Simulation summary

Measurements on TaC (B1, Fm-3m) find a shear modulus of 220 GPa (300 K). Measurements on TaC (Fm-3m) find a Young's modulus of 550 GPa and a Poisson's ratio of 0.24 (experiment of Brown et al. 1966). TaC (tantalum monocarbide) [No. 194] (started as NiAs type) was studied in DFT-PBEsol, where its N(E) within ~0.2 eV of E_F equals 0.419 states/eV per atom, its avg. Fermi velocity v_F equals 4.734 10⁵ m/s, its isotropic shear modulus μ (Hill approximation) equals 184.0 GPa, its VRH-averaged elastic modulus E equals 462.2 GPa, its energy relative to the rock-salt phase equals 364.7 meV per atom and its ν (Hill average) equals 0.256. Within rVV10, Hf2 Ru1 Ti1 [No. 123] is found to have a N(E) within ~0.2 eV of E_F of 1.304 states/eV per atom and an avg. Fermi velocity v_F of 2.864 10⁵ m/s. Within LDA+SOC, Cd1 Cu2 Ge3 Sr2 [No. 38] is found to have a N(E) within ~0.2 eV of E_F of 0.503 states/eV per atom. Within DFT-PBEsol, Au (gold) (+1.5% biaxial strain in the (111) plane, other dimensions held) is found to have a N(E) within ~0.2 eV of E_F of 0.291 states/eV per atom, an avg. Fermi velocity v_F of 13.26 10⁵ m/s and a ⟨σ_∥⟩ (tension positive) of 4.763 GPa. Ge3C2 [I-4m2] was studied in r2SCAN+rVV10, where its N(E) within ~0.2 eV of E_F equals 0.255 states/eV per atom. Co1 Mo7 [No. 229] was studied in r2SCAN+rVV10, where its N(E) within ~0.2 eV of E_F equals 0.676 states/eV per atom, its spin polarization near E_F equals 22.47 % and its maximum local spin moment equals 1.828 Bohr magnetons. Within PBEsol+SOC, Lu2Mo2C3 [C2/m] is found to have a N(E) within ~0.2 eV of E_F of 0.315 states/eV per atom. Ge1 Mo3 Nb3 Pb1 [No. 146] (+3% uniaxial strain along [0001], other dimensions held) was studied in DFT-HSE06, where its N(E) within ~0.2 eV of E_F equals 0.338 states/eV per atom, its strain energy per atom equals 14.40 meV per atom and its uniaxial stress σ (positive in tension) equals 8.890 GPa. TiTa5Al2 [P-4m2] was studied in DFT-r2SCAN, where its N(E) within ~0.2 eV of E_F equals 1.299 states/eV per atom. Experiment gives Fe (Fm-3m) an ordered moment of 0.7 μB (γ, for Fe, neutron diffraction). Within MS2, fcc iron is found to have a N(E) within ~0.2 eV of E_F of 1.021 states/eV per atom, an avg. Fermi velocity v_F of 3.514 10⁵ m/s, a spin polarization near E_F of -70.67 % and a maximum local spin moment of 2.741 Bohr magnetons. Within TASK, Zr5Ru4Co [P4/mmm] is found to have a N(E) within ~0.2 eV of E_F of 0.405 states/eV per atom. MoFeGa [I4mm] was studied in HSEsol (remark: doubtful), where its N(E) within ~0.2 eV of E_F equals 0.483 states/eV per atom, its avg. Fermi velocity v_F equals 4.488 10⁵ m/s, its isotropic shear modulus μ (Hill approximation) equals 119.7 GPa, its VRH-averaged elastic modulus E equals 309.5 GPa, its elastic stiffness constant C11 equals 396.3 GPa and its elastic stiffness constant C12 equals 161.2 GPa. C1 N1 Zr2 [No. 12] (on the lattice of Ti2CN) was studied in DFT-r2SCAN, where its N(E) within ~0.2 eV of E_F equals 0.198 states/eV per atom. LaPdCuLi [R3m] was studied in vdW-DF-cx, where its N(E) within ~0.2 eV of E_F equals 0.497 states/eV per atom and its avg. Fermi velocity v_F equals 4.337 10⁵ m/s. Sn2 Y1 [No. 63] (+1.2% biaxial strain in the (001) plane) was studied in DFT-r2SCAN, where its N(E) within ~0.2 eV of E_F equals 0.431 states/eV per atom, its strain energy per atom equals 2.440 meV per atom and its ⟨σ_∥⟩ (tension positive) equals 1.212 GPa. Within DFT-r2SCAN, Au2 Bi1 In1 [No. 123] (-2.25% uniaxial strain along [100]) is found to have a N(E) within ~0.2 eV of E_F of 0.419 states/eV per atom, a strain energy per atom of 0.248 meV per atom and a uniaxial stress σ (positive in tension) of 0.035 GPa.